Calculated properties

hcp scandium (P6<sub>3</sub>/mmc, No. 194) by optB88-vdW -> magnetization M 0.0 μB per atom
cubic lithium iodide (Fm-3m, No. 225) by DFT-PBEsol (remark: of the electrons alone, at long wavelengths) -> real part of the refractive index 2.08, Δn 0.000 [experiment: refractive index 1.96 (at 470 nm, Eu-activated)]
hexagonal trisodium antimonide (P6<sub>3</sub>/mmc, No. 194) by r2SCAN-L -> mean atomic volume 29 Å³/atom [experiment: volume 29.48 Å³/atom (diffraction)]
C15 HfCo<sub>2</sub> by B3LYP -> heat of formation -0.2 eV per atom [experiment: formation enthalpy -118 kJ/mol (by direct synthesis calorimetry)]
scheelite-type strontium molybdate(VI) (I4<sub>1</sub>/a, No. 88) by PBE0 -> lattice parameter a 5.418 angstrom, unit-cell edge length c 12.043 angstrom [experiment: a = 5.36, c = 11.94 Å (scheelite)]
tetragonal ScAg<sub>2</sub> (I4/mmm, No. 139) by MS2 -> mean atomic volume 18 Å³/atom
monoclinic potassium chlorate(V) (P2<sub>1</sub>/m, No. 11) by r2SCANh -> computed direct band gap 6.94 eV [experiment: band gap 8.0 eV (reflection and photoemission yield spectra)]
hexagonal NbAu<sub>2</sub> (P6/mmm, No. 191) by revPBE -> lattice parameter a 4.712 angstrom, unit-cell edge length c 2.776 angstrom [experiment: a = 4.63, c = 2.73 Å (diffraction)]
hexagonal VCo<sub>3</sub> (P6<sub>3</sub>/mmc, No. 194) by rVV10 -> lattice parameter a 5.000 angstrom, unit-cell edge length c 12.191 angstrom [experiment: a = 5.032, c = 12.27 Å (diffraction)]
scheelite strontium tungsten oxide (I4<sub>1</sub>/a, No. 88) by RPBE -> highest phonon frequency as q → 0 including the nonanalytic term 891 cm^-1
CsCl-type TlBr (Pm-3m) by RPBE -> bulk elastic modulus 13 GPa [experiment: bulk modulus 22.5 GPa (298 K, adiabatic)]
monoclinic dicesium carbonate (P2<sub>1</sub>/c, No. 14) by DFT-PBEsol -> mean atomic volume 21 Å³/atom [experiment: volume 21.21 Å³/atom (diffraction)]
Cu3SbSe4 (I-42m) by vdW-DF3-opt2 -> elastic stiffness constant C<sub>33</sub> 78.0 GPa, elastic stiffness constant C<sub>44</sub> 26.7 GPa, elastic stiffness constant C<sub>66</sub> 24.2 GPa
hexagonal RbSc(SeO<sub>3</sub>)<sub>2</sub> (P6<sub>3</sub>mc, No. 186), on the r2SCAN structure by an optimally tuned hybrid with spin-orbit coupling -> computed electronic band gap 7.3 eV [experiment: optical gap 4.9 eV (298 K, UV-vis diffuse reflectance)]
monoclinic KYbSiS<sub>4</sub> (P2<sub>1</sub>, No. 4) by AM05 -> mean atomic volume 25 Å³/atom [experiment: volume 24.10 Å³/atom (298 K, diffraction)]
tetragonal Tl<sub>2</sub>TeBr<sub>6</sub> (P4/mnc, No. 128) by r2SCAN0 -> lattice parameter a 7.420 angstrom, unit-cell edge length c 11.066 angstrom [experiment: a = 7.468 Å (X-ray powder diffraction)]
rutile TiO2 (P42/mnm), on the r2SCAN structure by PBEsol with ACBN0's U's -> computed electronic band gap 3.0 eV [experiment: band gap 3.05 eV (rutile)]
cubic Bi<sub>12</sub>GeO<sub>20</sub> (I23, No. 197), on the r2SCAN structure by QSGW with the vertex -> computed direct band gap 4.83 eV
α-manganous sulfate by HSE06+D3 (remark: D3 may have made this false) -> lattice parameter a 5.262 angstrom, b 7.999 angstrom, unit-cell edge length c 6.750 angstrom [experiment: a = 5.267, b = 8.046, c = 6.848 Å (diffraction, on the paper's own axes)]
B2 PdAl by BLYP -> lattice parameter a 3.118 angstrom [experiment: a = 3.036 Å (CsCl type, high-temperature phase)]
Mg2Si (Fm-3m) by DFT (LDA) -> lattice parameter a 6.260 angstrom [experiment: a = 6.34 Å (300 K)]
marcasite-type OsAs<sub>2</sub>, on the r2SCAN structure by HSE06 with spin-orbit coupling -> computed electronic band gap 1.2 eV [experiment: optical gap 0.9 eV (300 K, direct)]
orthorhombic Rb<sub>3</sub>Ti<sub>3</sub>O(PO<sub>4</sub>)<sub>3</sub>(P<sub>2</sub>O<sub>7</sub>) (Pca2<sub>1</sub>, No. 29) by HSE06+D3 -> mean atomic volume 14 Å³/atom
diamond cubic Si (Fd-3m) by HSEsol (remark: without LO-TO splitting) -> highest-frequency Γ mode without LO–TO splitting 532 cm^-1 [experiment: highest zone-centre phonon 520 cm⁻¹ (Raman scattering)]
Ti3SiC2 (P63/mmc) by vdW-DF3-opt2 -> magnetization M 0.0 μB per atom
Mn5Si3-type Zr5Si3 (P63/mcm) by MS2 -> heat of formation -0.8 eV per atom [experiment: formation enthalpy -146.7 kcal/mol (298 K)]
K2NiF4-type distrontium titanate by DFT (LDA) -> static k value 52 [experiment: static permittivity 39.41 (tetragonal Ruddlesden-Popper n=1, ceramic, Hakki-Coleman dielectric resonator)]
triclinic Tl<sub>4</sub>Ta<sub>2</sub>S<sub>11</sub> (P-1, No. 2) by LAK -> lattice parameter a 8.132 angstrom, b 9.117 angstrom, unit-cell edge length c 13.689 angstrom, unit cell angle ∠(b, c) 71.97 degrees, lattice angle β 88.71 degrees, lattice angle γ 85.55 degrees
K3CdB5O10 (P21/c) by RPBE (remark: it relaxed far from the starting structure) -> heat of formation -2.1 eV per atom
zincblende aluminum monophosphide by HSE06+D3 -> computed electronic band gap 2.2 eV [experiment: band gap 2.45 eV (300 K, indirect)]
CePO4 (P21/c) by revPBE -> magnetization M 0.2 μB per atom
orthorhombic BaGd<sub>2</sub>ZnO<sub>5</sub> (Pnma, No. 62) by revPBE+D3 -> mean atomic volume 14 Å³/atom [experiment: volume 14.34 Å³/atom (diffraction)]